Computed values

| crystal | space group | theory | volume [Å³ per atom] | observed |
|---|---|---|---|---|
| Ag₂In₃Ni | #156 | MACE-MPA-0 (machine-learned potential) | 20.4 | - |
| NiAs-type BiPt | - | PET-OMat-S (machine-learned potential) | 23.6 | volume = 22.13 Å³/atom (diffraction) |